First-principles data

## ordered Ti0.75Zr0.25 in Cmmm
GGA-PBEsol results
density of states within about 0.2 eV of the Fermi level: 1.677 states/eV per atom
mean Fermi velocity: 3.367 10⁵ m/s
Drude plasma energy (mean over directions): 5.696 eV
resistivity times mean free path, ρλ (mean over directions): 5.739 10⁻¹⁶ Ω m²

## CaSb in P63/mmc
GGA-PBEsol results
formation energy: -0.92 eV/atom

## ordered ZrSe1.75S0.25 in Cm
r²SCAN+rVV10 results
volume: 25.7 Å³/atom

## hexagonal perovskite BaNiO3, -0.75% equibiaxial strain in (10-10)
vdW-DF-C09 results
volume: 12.8 Å³/atom
measured: unstrained BaNiO3 (P63/mmc): volume = 13.20 Å³/atom (diffraction)

## In3SbTe2 in P-3m1
optB86b-vdW results
formation energy: -0.21 eV/atom

## Ca2ScTaO6 in P4/mmm
r²SCAN+D3(BJ)-ATM results
electron effective mass: 0.61 m_e

## Sc3Co2Ni in P4/mmm
SevenNet-l3i5 (machine-learned potential) results
volume: 15.5 Å³/atom

## bcc V
PBEsol+DMFT results
largest lasting moment of a d shell in the paramagnet: 0.314 μB
largest instantaneous moment of a d shell: 1.914 μB
mass enhancement of the quasiparticles: 1.331

## ZnTe in F-43m, -1.2% uniaxial strain along [110]
SG4 results
volume: 27.7 Å³/atom
measured: unstrained ZnTe (F-43m): volume = 28.08 Å³/atom (diffraction)

## 3R-AgAlO2, +1.5% equibiaxial strain in (10-10)
HSE results
theoretical smallest direct gap: 4.176 eV

## K2NaBr3 in Immm
HSE results
theoretical band gap: 5.34 eV

## InBiS2 in P2/c
GGA-PBEsol results
density of states within about 0.2 eV of the Fermi level: 0.132 states/eV per atom